First-principles data

Crystal, Symmetry, Method, Remark, Calculated bandgap [eV], experimental value
Al2SiO5, R32, r2SCAN meta-GGA, -, 6.5, "Al2SiO5 (Pnma): band gap 9.1 eV (single crystal, XPS valence edge plus core-level electron energy loss onset)"
Sr₃PbHf₄Ge₄O₂₀, C2, HSE06 hybrid DFT, -, 5.3, -
LiInTe2, R-3m, HSE06 hybrid DFT, -, 0.2, "LiInTe2 (chalcopyrite, I-42d): band gap 1.46 eV"
Li₆Pr₃Bi₃Te₄O₂₄, I4₁32, HSE06 hybrid DFT, 4f levels left out, 4.8, -
SnBiSbTe, R3m, HSE06 hybrid DFT, without spin-orbit coupling, 0.2, -
CuGe2SbTe4, R3m, HSE06 hybrid DFT, -, 0.6, -
Sc2Se2S, R-3m, HSE06 hybrid DFT, -, 1.9, -
LiPdF₅, C2/c, HSE06 hybrid DFT, -, 2.3, -
Mg4HfN4, Cmcm, HSE06 hybrid DFT, -, 2.9, -
zinc-blende GaN, F-43m, HSE06 hybrid DFT, -, 3.0, band gap 3.3 eV (cubic)
Ag₃TaS₄, Pmn2₁, HSE06 hybrid DFT, -, 2.4, -
LiMgZnPS, P3m1, GGA-PBEsol, -, 1.2, -